Computed values

compound & symmetry & functional & mean atomic volume [Å³/atom] & observed \\
\hline
SiSeS & P2$_{1}$/c & vdW-DF3-opt2 & 24.5 & - \\
calcium chromium nitride (Ca$_{3}$CrN$_{3}$) & Cmcm & DFT-r2SCAN & 15.4 & volume 15.72 Å³/atom (diffraction) \\